compound  space group  theory  result  lab value
N5 Y6  C2/m  r2SCAN  interband contribution to ε2 at 0.5 eV 11; interband contribution to ε2 at 0.75 eV 9.9; interband contribution to ε2 at 1 eV 7.8; interband contribution to ε2 at 1.25 eV 6.1; interband contribution to ε2 at 1.5 eV 4.5; interband contribution to ε2 at 2 eV 3.2  -
LaRhIn  P21/m  r2SCAN  N(EF) 0.62 per eV per atom  -
TiTe  P4/nmm  r2SCAN+rVV10  volume 22.6 Å^3/atom  TiTe (P63/mmc): volume 20.34 Å³/atom (diffraction)
RuSbS  P21/c  GW (G0W0@r2SCAN)  calculated minimum direct band gap 1.50 eV; VBM quasiparticle weight Z 0.75; QP weight at the CBM 0.73; calculated band gap including spin-orbit coupling 1.32 eV; calculated minimum vertical band gap in the presence of SOC 1.43 eV  -
F8 Ra2 Ru1  C2/m  r2SCAN  volume 19.3 Å^3/atom  -
Th4Si3S  I4/mmm  r2SCAN  ε1 at 633 nm 6.2; imaginary dielectric function ε2(633 nm) 15  -
Ag2 Al4 Zn3  P3m1  r2SCAN  L* value 96; a* 0.00; b* value 0.00; chroma C* 0.00  -
Ga1 Ni2 S2 Se1  P1  r2SCAN  volume 18.7 Å^3/atom  -
C20H28MgNa2O26  C2/m  r2SCAN+rVV10  C46 4.8 GPa  -
MgPdF6  R-3  r2SCAN + spin-orbit coupling  hole-band spin splitting 0.00 meV; valence-band linear Rashba/Dresselhaus spin-splitting coefficient 0.00 eV Å; conduction-band spin splitting Δc 0.00 meV; spin-splitting coefficient αCB 0.00 eV Å  -
Ca8 Mg1  I4/mmm  r2SCAN  principal EFG component Vzz at the Mg site -0.08 ×10²¹ V/m²; Mg quadrupolar asymmetry parameter ηQ 0.00; Mg NQCC (absolute value) 0.384 MHz; highest pure quadrupole resonance frequency of magnesium 0.115 MHz  -
In1 O6 Pd1 Ta1  P4_2nm  r2SCAN  ratio of bulk to shear moduli (K/G) 2.46; longitudinal sound velocity 6.53 km/s; speed of sound (transverse waves) 3.35 km/s; Debye velocity 3.75 km/s; Debye characteristic temperature 492 K; minimum lattice contribution to the thermal conductivity 1.4 W m-1 K-1  -
Gd4 Ge6 Zn5  Cmc2_1  r2SCAN  electron spin polarisation at εF 2 %  -
La3AlC3  Pmma  r2SCAN+rVV10  L* value 70; a* 3; b* value 8; chroma C* 8  -
Sc2IrZn  P4/mmm  r2SCAN  plasma energy 3.99 eV; rms electron group velocity at EF 5.34 ×10⁵ m/s; product of resistivity and mean free path 17.0 ×10⁻¹⁶ Ω m²; min. plasma freq. 3.64 eV; ωp,max 4.62 eV; electrical resistivity times electron mean free path (ρ·λ) for transport along the best axis 13.3 ×10⁻¹⁶ Ω m²  -
As2 O8 Sn1 Sr1  C2/m  r2SCAN  mean net atomic charge of Sr from Bader analysis 1.72 e; mean net atomic charge of Sn from Bader analysis 2.68 e; mean net atomic charge of As from Bader analysis 2.85 e; mean net atomic charge of O from Bader analysis -1.26 e  -
SrLaGaGe  Amm2  r2SCAN  mean net atomic charge of Sr from Bader analysis 1.29 e; mean net atomic charge of La from Bader analysis 1.31 e; mean net atomic charge of Ga from Bader analysis -1.10 e; mean net atomic charge of Ge from Bader analysis -1.50 e  -
Mo2NiRh9  P-1  r2SCAN  E_form -0.10 eV/atom  -
RbBr·H2O  Pmma  r2SCAN+rVV10  E_form -1.40 eV/atom  -
C1 La3 Sb1  P6_3/mmc  r2SCAN+rVV10  N(EF) 0.72 per eV per atom  -
Co1 Cr1 Fe14  Cmmm  r2SCAN  net magnetization 2.19 μB/atom  -
AgZr2F11  Ibam  r2SCAN  me*[001] 1.8 m0; electron effective mass along b 9.5 m0  -
Ba2 Cu2 F12 Ga1  P-1  r2SCAN  C44 37.3 GPa; C55 37.5 GPa; C66 30.2 GPa; C14 -5.4 GPa; C15 2.6 GPa; C16 8.5 GPa  -
Mg1 Mn4 O8  Pc  r2SCAN+U  C46 -5.0 GPa  -